Simulation summary

compound	space group	system	lab value	method	volume per atom [A^3/atom]
Zn6Hf6N	Fd-3m, No. 227	-	-	r2SCAN meta-GGA	16.2
Mo5As4	I4/m	-	-	r2SCAN meta-GGA	16.9
NiTaSi	Pnma, No. 62	-	-	r2SCAN meta-GGA	13.2
In5Ag2Ba	Immm, No. 71	-	-	r2SCAN meta-GGA	26.0
Bi4Se3S3	R3m	-	-	r²SCAN+D4	27.8
Fe2YSi2	I4/mmm, No. 139	-	-	r2SCAN meta-GGA	15.6
Be3ZnTe4	I-42m, No. 121	-	-	r2SCAN meta-GGA	24.0
InCo6Ge	P4/mmm, No. 123	-	-	r2SCAN meta-GGA	12.2
BaCdPF	P4/nmm	-	-	r²SCAN+rVV10	22.1
RhNbSb	Pnma, No. 62	-	-	r²SCAN+rVV10	17.6
Ti5Te8	C2/m	-	-	r2SCAN meta-GGA	26.3
Ti5Si2Sb2	Cmce, No. 64	-	-	r²SCAN+rVV10	17.3
beta-Ga2O3	C2/m	no spin	Ga2O3 (C2/m): volume = 10.44 Å³/atom (273 K, diffraction)	r2SCAN meta-GGA	10.5
MnFe2Ge	Fm-3m, No. 225	-	-	revTPSS	11.1
tetradymite-type Sb2Te2Se	R-3m, No. 166	-	volume = 30.32 Å³/atom (302 K, diffraction)	r²SCAN+D4	31.3
Au3Pd13	Amm2, No. 38	-	-	r2SCAN meta-GGA	15.4
MnYSi	Pnma, No. 62	-	-	r2SCAN meta-GGA	19.2
Ni12MnSb3	P4/mmm, No. 123	-	-	DFT (PBEsol)	12.0
transjordanite (Ni2P)	-	-	volume = 11.17 Å³/atom (diffraction)	r2SCAN meta-GGA	10.9
Fe2ScSi2	Pbcm, No. 57	-	volume = 13.44 Å³/atom (diffraction)	r2SCAN meta-GGA	13.2
NaCl-type ThN	-	-	volume = 17.01 Å³/atom (diffraction)	r2SCAN meta-GGA	17.3
cubic Y3KF10	-	-	volume = 13.74 Å³/atom (293 K, diffraction)	r2SCAN meta-GGA	13.7
VSi	P213, No. 198	-	-	r2SCAN meta-GGA	13.1
Cd2Ge2As3N	C2, No. 5	-	-	r2SCAN meta-GGA	21.6